DFT results

Within GW (G0W0 from PBE), cubic perovskite PbSnO3 (Pm-3m) (at 4 GPa, started as Pmmm) is found to have a theoretical bandgap energy of 3.1 eV. As measured, PbSnO3 (Fd-3m) at ambient pressure has a band gap of 2.8 eV (powder, UV-vis diffuse reflectance).

Within GGA-PBEsol, wurtzite indium(III) nitride (P6₃mc) (remark: doubtful) is found to have a c44 of 47.15 GPa, a Poisson's ratio (Voigt–Reuss–Hill average) of 0.328, a calculated Vickers hardness (empirical relation) of 7.996 GPa, a v_L (polycrystal) of 5.457 km s⁻¹, an aggregate shear-wave velocity V_S of 2.761 km s⁻¹ and an elastic-constant Debye temperature T_D of 370.4 K. In the lab, it shows a Vickers hardness of 11.2 GPa and a Debye temperature of 660 K (wurtzite, calorimetric, calorimetry). In the lab, InN (P63mc) shows a C44 of 55 GPa (film, grazing-incidence inelastic x-ray scattering).

Within PET-MAD-S 1.6 (machine-learned potential), rock-salt cuprous chloride is found to have a formation energy per atom of -0.4 eV atom⁻¹. Experiment gives CuCl (zincblende, F-43m) a formation enthalpy of -134.7 kJ/mol (298 K).

Ca2TiRuO6 (I4/m) was studied in r2SCAN meta-GGA (remark: doubtful: the cells may be in different spin or electronic states, so their differences needn't come from the stated change), where its electronic DOS in a window of about ±0.2 eV centered on the Fermi energy equals 0.654 states/eV per atom.

Within SevenNet-0 (machine-learned potential), ordered Ta₀.₅Nb₁.₅CN (C2/m) (remark: without LO-TO splitting) is found to have a highest-frequency Γ mode without LO–TO splitting of 598 1/cm.

Pb2HfNbO6 (P4/mmm) (-1.5% biaxial strain in the (001) plane) was studied in PET-MAD-S 1.6 (machine-learned potential), where its mean atomic volume equals 13 A^3/atom.

the lithium calcium antimonide LiCaSb (P4/nmm) was studied in PET-OMat-S+D3(BJ) (machine-learned potential), where its mean atomic volume equals 24 A^3/atom.

Within GGA-PBEsol, intermetallic EuAu₂Sn (Fm-3m) (under biaxial strain of +1.2% in the (110) plane) is found to have a Fermi velocity averaged over the Fermi surface of 3.191 10⁵ m/s, a maximum local spin moment of 6.607 μ_B, a strain energy per atom of 1.801 meV atom⁻¹ and an avg. in-plane stress (+ = tension) of 1.049 GPa.